GGA-PBEsol gives defect chalcopyrite Ga2S4Zn (temperature: 300) a κL in the highest-conductivity direction (BTE, PBEsol, 300 K) of 15.60 W/m·K, a directionally averaged isotopically pure lattice thermal conductivity κ_lat at room temperature from the Boltzmann transport equation with the PBEsol functional of 13.52 W/m·K, a PBEsol-BTE ratio of four-phonon to total scattering for heat-transporting modes at room temperature of 8.0 %, a phonon mean free path at 50% cumulative lattice thermal conductivity at room temperature (BTE, PBEsol) of 143.4 nm, a phonon thermal conductivity in the a direction at room temperature from the BTE with PBEsol force constants of 11.87 W/m·K and a κph,b (300 K, PBEsol BTE) of 11.87 W/m·K.

GGA-PBEsol gives Mg2Sb2Sr (space group #164) (temperature: 300, grain: 20) a κL in the highest-conductivity direction (BTE, PBEsol, 300 K) of 6.47 W/m·K, a directionally averaged isotopically pure lattice thermal conductivity κ_lat at room temperature from the Boltzmann transport equation with the PBEsol functional of 6.51 W/m·K, a PBEsol-BTE ratio of four-phonon to total scattering for heat-transporting modes at room temperature of 12.6 %, a phonon mean free path at 50% cumulative lattice thermal conductivity at room temperature (BTE, PBEsol) of 34.6 nm, a phonon thermal conductivity in the a direction at room temperature from the BTE with PBEsol force constants of 6.47 W/m·K and a κph,b (300 K, PBEsol BTE) of 6.47 W/m·K.

GGA-PBEsol predicts that wolframite-type MgMoO4 (temperature: 300, grain: 20) has a κL in the highest-conductivity direction (BTE, PBEsol, 300 K) of 8.70 W/m·K, a directionally averaged isotopically pure lattice thermal conductivity κ_lat at room temperature from the Boltzmann transport equation with the PBEsol functional of 6.21 W/m·K, a PBEsol-BTE ratio of four-phonon to total scattering for heat-transporting modes at room temperature of 6.0 %, a phonon mean free path at 50% cumulative lattice thermal conductivity at room temperature (BTE, PBEsol) of 15.7 nm, a phonon thermal conductivity in the a direction at room temperature from the BTE with PBEsol force constants of 5.70 W/m·K and a κph,b (300 K, PBEsol BTE) of 3.99 W/m·K.

GGA-PBEsol gives O5Ta2 (space group #59) (temperature: 300, grain: 20) a κL in the highest-conductivity direction (BTE, PBEsol, 300 K) of 16.29 W/m·K, a directionally averaged isotopically pure lattice thermal conductivity κ_lat at room temperature from the Boltzmann transport equation with the PBEsol functional of 9.67 W/m·K, a PBEsol-BTE ratio of four-phonon to total scattering for heat-transporting modes at room temperature of 12.6 %, a phonon mean free path at 50% cumulative lattice thermal conductivity at room temperature (BTE, PBEsol) of 11.9 nm, a phonon thermal conductivity in the a direction at room temperature from the BTE with PBEsol force constants of 8.44 W/m·K and a κph,b (300 K, PBEsol BTE) of 4.25 W/m·K. As measured, O5Ta2 (phase not stated) has a thermal conductivity of 0.12 W/(m K) (cross-plane, 0.5-2.0 um sputtered film on silicon).

GGA-PBEsol predicts that orthorhombic InS (temperature: 300) has a κL in the highest-conductivity direction (BTE, PBEsol, 300 K) of 6.38 W/m·K, a directionally averaged isotopically pure lattice thermal conductivity κ_lat at room temperature from the Boltzmann transport equation with the PBEsol functional of 4.37 W/m·K, a PBEsol-BTE ratio of four-phonon to total scattering for heat-transporting modes at room temperature of 8.6 %, a phonon mean free path at 50% cumulative lattice thermal conductivity at room temperature (BTE, PBEsol) of 66.5 nm, a phonon thermal conductivity in the a direction at room temperature from the BTE with PBEsol force constants of 2.50 W/m·K and a κph,b (300 K, PBEsol BTE) of 4.19 W/m·K.

GGA-PBEsol predicts that Cu2Ga2S3Se (space group #5) (temperature: 300) has a κL in the highest-conductivity direction (BTE, PBEsol, 300 K) of 11.99 W/m·K, a directionally averaged isotopically pure lattice thermal conductivity κ_lat at room temperature from the Boltzmann transport equation with the PBEsol functional of 11.08 W/m·K, a PBEsol-BTE ratio of four-phonon to total scattering for heat-transporting modes at room temperature of 13.9 %, a phonon mean free path at 50% cumulative lattice thermal conductivity at room temperature (BTE, PBEsol) of 247.4 nm, a phonon thermal conductivity in the a direction at room temperature from the BTE with PBEsol force constants of 11.09 W/m·K and a κph,b (300 K, PBEsol BTE) of 9.96 W/m·K.

GGA-PBEsol predicts that tetragonal InTe2Tl (temperature: 300) has a κL in the highest-conductivity direction (BTE, PBEsol, 300 K) of 0.84 W/m·K, a directionally averaged isotopically pure lattice thermal conductivity κ_lat at room temperature from the Boltzmann transport equation with the PBEsol functional of 0.46 W/m·K, a PBEsol-BTE ratio of four-phonon to total scattering for heat-transporting modes at room temperature of 28.0 %, a phonon mean free path at 50% cumulative lattice thermal conductivity at room temperature (BTE, PBEsol) of 3.3 nm, a phonon thermal conductivity in the a direction at room temperature from the BTE with PBEsol force constants of 0.27 W/m·K and a κph,b (300 K, PBEsol BTE) of 0.27 W/m·K. When InTe2Tl (I4/mcm) is measured, the thermal conductivity is 0.5 W/(m K) (295 K).

GGA-PBEsol predicts that orthorhombic MgSiN2 (space group Pna21) (temperature: 300, grain: 1000) has a κL in the highest-conductivity direction (BTE, PBEsol, 300 K) of 55.08 W/m·K, a directionally averaged isotopically pure lattice thermal conductivity κ_lat at room temperature from the Boltzmann transport equation with the PBEsol functional of 54.80 W/m·K, a PBEsol-BTE ratio of four-phonon to total scattering for heat-transporting modes at room temperature of 2.3 %, a phonon mean free path at 50% cumulative lattice thermal conductivity at room temperature (BTE, PBEsol) of 195.1 nm, a phonon thermal conductivity in the a direction at room temperature from the BTE with PBEsol force constants of 48.03 W/m·K and a κph,b (300 K, PBEsol BTE) of 55.08 W/m·K. Experimentally, it has a thermal conductivity of 23 W/(m K) (ceramic, 300 K).

GGA-PBEsol gives Sc3AlO6 (space group Cmc21) (temperature: 300) a κL in the highest-conductivity direction (BTE, PBEsol, 300 K) of 5.61 W/m·K, a directionally averaged isotopically pure lattice thermal conductivity κ_lat at room temperature from the Boltzmann transport equation with the PBEsol functional of 4.57 W/m·K, a PBEsol-BTE ratio of four-phonon to total scattering for heat-transporting modes at room temperature of 8.9 %, a phonon mean free path at 50% cumulative lattice thermal conductivity at room temperature (BTE, PBEsol) of 18.0 nm, a phonon thermal conductivity in the a direction at room temperature from the BTE with PBEsol force constants of 4.65 W/m·K and a κph,b (300 K, PBEsol BTE) of 3.44 W/m·K.

GGA-PBEsol gives geikielite (MgTiO3) (space group R-3) (temperature: 300, grain: 20) a κL in the highest-conductivity direction (BTE, PBEsol, 300 K) of 11.29 W/m·K, a directionally averaged isotopically pure lattice thermal conductivity κ_lat at room temperature from the Boltzmann transport equation with the PBEsol functional of 11.04 W/m·K, a PBEsol-BTE ratio of four-phonon to total scattering for heat-transporting modes at room temperature of 5.0 %, a phonon mean free path at 50% cumulative lattice thermal conductivity at room temperature (BTE, PBEsol) of 43.7 nm, a phonon thermal conductivity in the a direction at room temperature from the BTE with PBEsol force constants of 11.29 W/m·K and a κph,b (300 K, PBEsol BTE) of 11.29 W/m·K. As measured, it has a thermal conductivity of 6.7 W/(m K) (ceramic, 298 K, 1.7% porosity).

GGA-PBEsol predicts that HgSSeZn (space group #160) (temperature: 300) has a κL in the highest-conductivity direction (BTE, PBEsol, 300 K) of 3.28 W/m·K, a directionally averaged isotopically pure lattice thermal conductivity κ_lat at room temperature from the Boltzmann transport equation with the PBEsol functional of 2.87 W/m·K, a PBEsol-BTE ratio of four-phonon to total scattering for heat-transporting modes at room temperature of 32.5 %, a phonon mean free path at 50% cumulative lattice thermal conductivity at room temperature (BTE, PBEsol) of 27.5 nm, a phonon thermal conductivity in the a direction at room temperature from the BTE with PBEsol force constants of 3.28 W/m·K and a κph,b (300 K, PBEsol BTE) of 3.28 W/m·K.

GGA-PBEsol gives HgRb2SnTe4 (space group #121) (temperature: 300) a κL in the highest-conductivity direction (BTE, PBEsol, 300 K) of 0.83 W/m·K, a directionally averaged isotopically pure lattice thermal conductivity κ_lat at room temperature from the Boltzmann transport equation with the PBEsol functional of 0.55 W/m·K, a PBEsol-BTE ratio of four-phonon to total scattering for heat-transporting modes at room temperature of 14.8 %, a phonon mean free path at 50% cumulative lattice thermal conductivity at room temperature (BTE, PBEsol) of 8.6 nm, a phonon thermal conductivity in the a direction at room temperature from the BTE with PBEsol force constants of 0.41 W/m·K and a κph,b (300 K, PBEsol BTE) of 0.41 W/m·K.

GGA-PBEsol predicts that Ag2GaInS4 (space group #82) (temperature: 300) has a κL in the highest-conductivity direction (BTE, PBEsol, 300 K) of 1.15 W/m·K, a directionally averaged isotopically pure lattice thermal conductivity κ_lat at room temperature from the Boltzmann transport equation with the PBEsol functional of 1.12 W/m·K, a PBEsol-BTE ratio of four-phonon to total scattering for heat-transporting modes at room temperature of 34.2 %, a phonon mean free path at 50% cumulative lattice thermal conductivity at room temperature (BTE, PBEsol) of 24.8 nm, a phonon thermal conductivity in the a direction at room temperature from the BTE with PBEsol force constants of 1.15 W/m·K and a κph,b (300 K, PBEsol BTE) of 1.15 W/m·K.

GGA-PBEsol predicts that BaHo2NiO5 (space group #71) (temperature: 300) (remark: without scattering by spins) has a κL in the highest-conductivity direction (BTE, PBEsol, 300 K) of 3.80 W/m·K, a directionally averaged isotopically pure lattice thermal conductivity κ_lat at room temperature from the Boltzmann transport equation with the PBEsol functional of 2.96 W/m·K, a phonon thermal conductivity in the a direction at room temperature from the BTE with PBEsol force constants of 3.80 W/m·K, a κph,b (300 K, PBEsol BTE) of 2.74 W/m·K and a PBEsol phonon thermal conductivity in the c direction at room temperature from the Boltzmann transport equation of 2.30 W/m·K.

GGA-PBEsol predicts that Mg2GeO4 (space group Fd-3m) (temperature: 300, grain: 20) has a κL in the highest-conductivity direction (BTE, PBEsol, 300 K) of 30.90 W/m·K, a directionally averaged isotopically pure lattice thermal conductivity κ_lat at room temperature from the Boltzmann transport equation with the PBEsol functional of 32.28 W/m·K, a PBEsol-BTE ratio of four-phonon to total scattering for heat-transporting modes at room temperature of 2.9 %, a phonon mean free path at 50% cumulative lattice thermal conductivity at room temperature (BTE, PBEsol) of 104.9 nm, a phonon thermal conductivity in the a direction at room temperature from the BTE with PBEsol force constants of 30.90 W/m·K and a κph,b (300 K, PBEsol BTE) of 30.90 W/m·K.

GGA-PBEsol gives ZnIn2SnP4 (space group I-42m) (temperature: 300) a κL in the highest-conductivity direction (BTE, PBEsol, 300 K) of 38.53 W/m·K, a directionally averaged isotopically pure lattice thermal conductivity κ_lat at room temperature from the Boltzmann transport equation with the PBEsol functional of 40.57 W/m·K, a PBEsol-BTE ratio of four-phonon to total scattering for heat-transporting modes at room temperature of 25.8 %, a phonon mean free path at 50% cumulative lattice thermal conductivity at room temperature (BTE, PBEsol) of 520.7 nm, a phonon thermal conductivity in the a direction at room temperature from the BTE with PBEsol force constants of 38.27 W/m·K and a κph,b (300 K, PBEsol BTE) of 38.27 W/m·K.

GGA-PBEsol predicts that Cu2Se3Te (space group #9) (temperature: 300) has a κL in the highest-conductivity direction (BTE, PBEsol, 300 K) of 0.77 W/m·K, a directionally averaged isotopically pure lattice thermal conductivity κ_lat at room temperature from the Boltzmann transport equation with the PBEsol functional of 0.63 W/m·K, a PBEsol-BTE ratio of four-phonon to total scattering for heat-transporting modes at room temperature of 19.3 %, a phonon mean free path at 50% cumulative lattice thermal conductivity at room temperature (BTE, PBEsol) of 15.5 nm, a phonon thermal conductivity in the a direction at room temperature from the BTE with PBEsol force constants of 0.73 W/m·K and a κph,b (300 K, PBEsol BTE) of 0.55 W/m·K.

GGA-PBEsol gives OSrTeZn (space group #186) (temperature: 300) a κL in the highest-conductivity direction (BTE, PBEsol, 300 K) of 5.28 W/m·K, a directionally averaged isotopically pure lattice thermal conductivity κ_lat at room temperature from the Boltzmann transport equation with the PBEsol functional of 4.23 W/m·K, a PBEsol-BTE ratio of four-phonon to total scattering for heat-transporting modes at room temperature of 11.9 %, a phonon mean free path at 50% cumulative lattice thermal conductivity at room temperature (BTE, PBEsol) of 20.8 nm, a phonon thermal conductivity in the a direction at room temperature from the BTE with PBEsol force constants of 5.28 W/m·K and a κph,b (300 K, PBEsol BTE) of 5.28 W/m·K.

GGA-PBEsol gives Ag2GaAlS4 (space group I-4) (temperature: 300) a κL in the highest-conductivity direction (BTE, PBEsol, 300 K) of 1.13 W/m·K, a directionally averaged isotopically pure lattice thermal conductivity κ_lat at room temperature from the Boltzmann transport equation with the PBEsol functional of 1.05 W/m·K, a PBEsol-BTE ratio of four-phonon to total scattering for heat-transporting modes at room temperature of 32.8 %, a phonon mean free path at 50% cumulative lattice thermal conductivity at room temperature (BTE, PBEsol) of 18.4 nm, a phonon thermal conductivity in the a direction at room temperature from the BTE with PBEsol force constants of 1.13 W/m·K and a κph,b (300 K, PBEsol BTE) of 1.13 W/m·K.

GGA-PBEsol gives S4SiZn2 (space group #82) (temperature: 300) a κL in the highest-conductivity direction (BTE, PBEsol, 300 K) of 10.82 W/m·K, a directionally averaged isotopically pure lattice thermal conductivity κ_lat at room temperature from the Boltzmann transport equation with the PBEsol functional of 10.77 W/m·K, a PBEsol-BTE ratio of four-phonon to total scattering for heat-transporting modes at room temperature of 6.8 %, a phonon mean free path at 50% cumulative lattice thermal conductivity at room temperature (BTE, PBEsol) of 183.7 nm, a phonon thermal conductivity in the a direction at room temperature from the BTE with PBEsol force constants of 10.82 W/m·K and a κph,b (300 K, PBEsol BTE) of 10.82 W/m·K.

GGA-PBEsol gives Ba2MnS3 (space group #62) (temperature: 300) (remark: without scattering by spins) a κL in the highest-conductivity direction (BTE, PBEsol, 300 K) of 2.97 W/m·K, a directionally averaged isotopically pure lattice thermal conductivity κ_lat at room temperature from the Boltzmann transport equation with the PBEsol functional of 2.17 W/m·K, a phonon thermal conductivity in the a direction at room temperature from the BTE with PBEsol force constants of 1.84 W/m·K, a κph,b (300 K, PBEsol BTE) of 2.97 W/m·K and a PBEsol phonon thermal conductivity in the c direction at room temperature from the Boltzmann transport equation of 1.67 W/m·K.

GGA-PBEsol predicts that HgTe2Zn (space group #122) (temperature: 300) has a κL in the highest-conductivity direction (BTE, PBEsol, 300 K) of 1.73 W/m·K, a directionally averaged isotopically pure lattice thermal conductivity κ_lat at room temperature from the Boltzmann transport equation with the PBEsol functional of 1.63 W/m·K, a PBEsol-BTE ratio of four-phonon to total scattering for heat-transporting modes at room temperature of 29.7 %, a phonon mean free path at 50% cumulative lattice thermal conductivity at room temperature (BTE, PBEsol) of 92.5 nm, a phonon thermal conductivity in the a direction at room temperature from the BTE with PBEsol force constants of 1.57 W/m·K and a κph,b (300 K, PBEsol BTE) of 1.57 W/m·K.

GGA-PBEsol gives BaSnS3 (space group Pnma) (temperature: 300) a κL in the highest-conductivity direction (BTE, PBEsol, 300 K) of 3.47 W/m·K, a directionally averaged isotopically pure lattice thermal conductivity κ_lat at room temperature from the Boltzmann transport equation with the PBEsol functional of 2.45 W/m·K, a PBEsol-BTE ratio of four-phonon to total scattering for heat-transporting modes at room temperature of 5.0 %, a phonon mean free path at 50% cumulative lattice thermal conductivity at room temperature (BTE, PBEsol) of 26.4 nm, a phonon thermal conductivity in the a direction at room temperature from the BTE with PBEsol force constants of 1.86 W/m·K and a κph,b (300 K, PBEsol BTE) of 3.47 W/m·K.

GGA-PBEsol gives Ag2AlBS4 (space group I-4) (temperature: 300) a κL in the highest-conductivity direction (BTE, PBEsol, 300 K) of 1.32 W/m·K, a directionally averaged isotopically pure lattice thermal conductivity κ_lat at room temperature from the Boltzmann transport equation with the PBEsol functional of 1.27 W/m·K, a PBEsol-BTE ratio of four-phonon to total scattering for heat-transporting modes at room temperature of 29.1 %, a phonon mean free path at 50% cumulative lattice thermal conductivity at room temperature (BTE, PBEsol) of 6.0 nm, a phonon thermal conductivity in the a direction at room temperature from the BTE with PBEsol force constants of 1.32 W/m·K and a κph,b (300 K, PBEsol BTE) of 1.32 W/m·K.

GGA-PBEsol predicts that As2HgSn (space group #122) (temperature: 300) (remark: without scattering by electrons) has a κL in the highest-conductivity direction (BTE, PBEsol, 300 K) of 1.39 W/m·K, a directionally averaged isotopically pure lattice thermal conductivity κ_lat at room temperature from the Boltzmann transport equation with the PBEsol functional of 1.38 W/m·K, a phonon thermal conductivity in the a direction at room temperature from the BTE with PBEsol force constants of 1.37 W/m·K, a κph,b (300 K, PBEsol BTE) of 1.37 W/m·K and a PBEsol phonon thermal conductivity in the c direction at room temperature from the Boltzmann transport equation of 1.39 W/m·K.

GGA-PBEsol gives ilmenite-type CaO3Sn (temperature: 300, grain: 20) a κL in the highest-conductivity direction (BTE, PBEsol, 300 K) of 12.25 W/m·K, a directionally averaged isotopically pure lattice thermal conductivity κ_lat at room temperature from the Boltzmann transport equation with the PBEsol functional of 11.13 W/m·K, a PBEsol-BTE ratio of four-phonon to total scattering for heat-transporting modes at room temperature of 4.0 %, a phonon mean free path at 50% cumulative lattice thermal conductivity at room temperature (BTE, PBEsol) of 67.5 nm, a phonon thermal conductivity in the a direction at room temperature from the BTE with PBEsol force constants of 12.25 W/m·K and a κph,b (300 K, PBEsol BTE) of 12.25 W/m·K. When CaO3Sn (Pnma) is measured, the thermal conductivity is 0.0302 W/(cm K) (ceramic, 317.9 K, sample density 5.08 g/cm3, water absorption 0.57%, longitudinal heat flow).

GGA-PBEsol predicts that zinc-blende CdSe (space group #216) (temperature: 300) has a κL in the highest-conductivity direction (BTE, PBEsol, 300 K) of 8.49 W/m·K, a directionally averaged isotopically pure lattice thermal conductivity κ_lat at room temperature from the Boltzmann transport equation with the PBEsol functional of 8.81 W/m·K, a PBEsol-BTE ratio of four-phonon to total scattering for heat-transporting modes at room temperature of 44.0 %, a phonon mean free path at 50% cumulative lattice thermal conductivity at room temperature (BTE, PBEsol) of 187.7 nm, a phonon thermal conductivity in the a direction at room temperature from the BTE with PBEsol force constants of 8.49 W/m·K and a κph,b (300 K, PBEsol BTE) of 8.49 W/m·K. Experiment gives CdSe (hexagonal, point group 6mm, P63mc) a thermal conductivity of 6.2 W/(m K) (single crystal, in the basal plane, 293 K).

GGA-PBEsol gives Ag2MgGeSe4 (space group I-4) (temperature: 300) a κL in the highest-conductivity direction (BTE, PBEsol, 300 K) of 0.61 W/m·K, a directionally averaged isotopically pure lattice thermal conductivity κ_lat at room temperature from the Boltzmann transport equation with the PBEsol functional of 0.58 W/m·K, a PBEsol-BTE ratio of four-phonon to total scattering for heat-transporting modes at room temperature of 31.6 %, a phonon mean free path at 50% cumulative lattice thermal conductivity at room temperature (BTE, PBEsol) of 9.9 nm, a phonon thermal conductivity in the a direction at room temperature from the BTE with PBEsol force constants of 0.61 W/m·K and a κph,b (300 K, PBEsol BTE) of 0.61 W/m·K.

GGA-PBEsol gives Al2BiSb (space group #122) (temperature: 300) a κL in the highest-conductivity direction (BTE, PBEsol, 300 K) of 13.21 W/m·K, a directionally averaged isotopically pure lattice thermal conductivity κ_lat at room temperature from the Boltzmann transport equation with the PBEsol functional of 12.62 W/m·K, a PBEsol-BTE ratio of four-phonon to total scattering for heat-transporting modes at room temperature of 17.3 %, a phonon mean free path at 50% cumulative lattice thermal conductivity at room temperature (BTE, PBEsol) of 301.8 nm, a phonon thermal conductivity in the a direction at room temperature from the BTE with PBEsol force constants of 13.21 W/m·K and a κph,b (300 K, PBEsol BTE) of 13.21 W/m·K.

GGA-PBEsol gives La3S6Y (space group #148) (temperature: 300) a κL in the highest-conductivity direction (BTE, PBEsol, 300 K) of 3.58 W/m·K, a directionally averaged isotopically pure lattice thermal conductivity κ_lat at room temperature from the Boltzmann transport equation with the PBEsol functional of 3.32 W/m·K, a PBEsol-BTE ratio of four-phonon to total scattering for heat-transporting modes at room temperature of 6.4 %, a phonon mean free path at 50% cumulative lattice thermal conductivity at room temperature (BTE, PBEsol) of 62.9 nm, a phonon thermal conductivity in the a direction at room temperature from the BTE with PBEsol force constants of 3.58 W/m·K and a κph,b (300 K, PBEsol BTE) of 3.58 W/m·K.

GGA-PBEsol predicts that CaHf4N6 (space group #63) (temperature: 300, grain: 20) has a κL in the highest-conductivity direction (BTE, PBEsol, 300 K) of 22.81 W/m·K, a directionally averaged isotopically pure lattice thermal conductivity κ_lat at room temperature from the Boltzmann transport equation with the PBEsol functional of 13.39 W/m·K, a PBEsol-BTE ratio of four-phonon to total scattering for heat-transporting modes at room temperature of 5.1 %, a phonon mean free path at 50% cumulative lattice thermal conductivity at room temperature (BTE, PBEsol) of 32.7 nm, a phonon thermal conductivity in the a direction at room temperature from the BTE with PBEsol force constants of 22.81 W/m·K and a κph,b (300 K, PBEsol BTE) of 10.17 W/m·K.

GGA-PBEsol predicts that defect chalcopyrite CdGa2Te4 (temperature: 300) has a κL in the highest-conductivity direction (BTE, PBEsol, 300 K) of 3.06 W/m·K, a directionally averaged isotopically pure lattice thermal conductivity κ_lat at room temperature from the Boltzmann transport equation with the PBEsol functional of 2.80 W/m·K, a PBEsol-BTE ratio of four-phonon to total scattering for heat-transporting modes at room temperature of 11.5 %, a phonon mean free path at 50% cumulative lattice thermal conductivity at room temperature (BTE, PBEsol) of 59.3 nm, a phonon thermal conductivity in the a direction at room temperature from the BTE with PBEsol force constants of 2.61 W/m·K and a κph,b (300 K, PBEsol BTE) of 2.61 W/m·K.